Simulation summary

Task: estimate the PET-OMAD-S (machine-learned potential) result for Pb4AsTe2Br in P-1 (P-1 order).
Answer: average volume per atom 31.7 A^3/atom

Task: estimate the r²SCAN result for Cu2LiNaSe2 in Immm.
Answer: heat of formation -0.62 eV atom⁻¹

Measurements on CdTe (F-43m) find a Debye temperature of 160.8 K (from elastic constants, limit T to 0 K). Measurements on CdTe (zincblende, F-43m) find a transverse speed of sound of 1.7 km/s (300 K).
Task: estimate the vdW-DF-cx result for rock salt CdTe in Fm-3m.
Answer: transverse sound velocity vt of the polycrystalline aggregate 1.868 km/s and ΘD (elastic) 205.8 K

Q: What does PET-MAD-S 1.6 (machine-learned potential) give for Pb5Se3Te2 in C2/m (-1% biaxial strain in the (001) plane)?
A: The average volume per atom is 31.4 A^3/atom.

Task: estimate the r²SCANh result for GeO6Si2 in C2.
Answer: theoretical band-gap energy 6.43 eV

Q: What does r²SCAN give for B2HfV in Pmn21?
A: The DOS near EF (about ±0.2 eV) is 0.393 states/eV per atom.

In the lab, SZn (R3m) shows a volume of 19.85 Å³/atom (15-layer polytype, diffraction).
Task: estimate the GGA-PBE result for 15R-SZn.
Answer: average volume per atom 20.2 A^3/atom

Q: What does r²SCAN give for NbSi2 in I4/mmm (on the lattice of WSi2)?
A: The DOS near EF (about ±0.2 eV) is 0.288 states/eV per atom and the ⟨vF⟩ is 7.371 10⁵ m/s.

Q: What does GGA-PBE give for LaCuSbCl in R3m?
A: The density ρ is 3.930 g/cc, the mean nearest-neighbour distance is 2.479 Å, the unit-cell parameter a is 4.792 Å, the unit cell dimension c is 22.93 Å and the mean first-shell distance at the Sb site is 2.416 Å.

Task: estimate the LDA (VWN) result for Cd2SeTe in R3m (remark: doubtful: the gap is so narrow that the bands may be crossed or inverted).
Answer: theoretical direct band gap 0.017 eV

Measurements on unstrained Ga0.5In0.5P (alloy, F-43m) find a band gap of 1.85 eV (direct).
Task: estimate the PBE0@PBE result for InGaP2 in Cm (+1.5% uniaxial strain along [100]).
Answer: theoretical direct band gap 2.058 eV

Task: estimate the LDA result for a two-dimensional structure of Hg6O7Si2 (-1.2% uniaxial strain along a shortest lattice vector).
Answer: electron affinity (EA) 2.86 eV

In the lab, HgTe (zinc blende, F-43m) shows a hole mass of 0.42 m_e (single value).
Q: What does PBE+D3(BJ)-ATM+SOC give for cinnabar-type HgTe?
A: The harmonic mean of the directional hole effective masses is 0.923 mₑ.

Q: What does LDA give for AsGa2N in P3m1 (at 2 GPa)?
A: The DOS near EF (about ±0.4 eV) is 0.286 states/eV per atom.

Experimentally, BiKS2 (R-3m) has a volume of 27.18 Å³/atom (293 K, diffraction).
Q: What does r²SCAN give for BiKS2 in R-3m?
A: The average volume per atom is 27.2 A^3/atom.

Q: What does GGA-PBEsol give for GePdPtSi in Pmn21 (+2% uniaxial strain along [001])?
A: The distance from Pd to its farthest first-shell neighbor is 3.054 Å and the ⟨ε⊥⟩ is -0.708 %.

Task: estimate the GGA-PBE result for LaAlTa2O8 in C2 (+2% biaxial strain in the (100) plane, other dimensions held).
Answer: E(ε) − E(0) 7.573 meV atom⁻¹ and mean in-plane stress (negative in compression) 4.683 GPa

Q: What does MEAM (force field) give for B1 CTi (+2% uniaxial strain along [001]) (remark: without LO-TO splitting)?
A: The highest Γ-point phonon frequency is 713 1/cm.

Q: What does GGA-PBEsol give for a sheet of GeSe (-2% biaxial strain in its plane)?
A: The softest optical mode frequency at q = 0 (negative if unstable) is 74.40 1/cm.

Q: What does r²SCAN give for a two-dimensional structure of MoS4W?
A: The electron affinity (EA) is 4.23 eV.

Q: What does PET-OMat-S+D3(BJ) (machine-learned potential) give for rhombohedral BaO3Ti in R3m (-1.2% biaxial strain in the (0001) plane)?
A: The E(ε) − E(0) is 3.720 meV atom⁻¹ and the mean in-plane stress (negative in compression) is -3.909 GPa.

Task: estimate the MACE-MPA-0 (machine-learned potential) result for AgAlNi2 in P3m1 (-1.2% biaxial strain in the (10-10) plane).
Answer: E(ε) − E(0) 2.554 meV atom⁻¹ and mean in-plane stress (negative in compression) -2.537 GPa

In the lab, Zr (P6/mmm) shows a shear modulus of 45.1 GPa (ultrasonic interferometry at 6.9-10.9 GPa) and a Young's modulus of 118.3 GPa (ultrasonic velocities).
Q: What does PW91 give for ω-Zr?
A: The DOS near EF (about ±0.2 eV) is 0.978 states/eV per atom, the ⟨vF⟩ is 3.177 10⁵ m/s, the VRH shear modulus G is 45.12 GPa, the E_VRH is 117.5 GPa, the C11 is 168.3 GPa and the C12 is 76.32 GPa.

Task: estimate the PET-OMat-S (machine-learned potential) result for AuBiCuSn in P3m1.
Answer: softest optical mode frequency at q = 0 (negative if unstable) 61.36 1/cm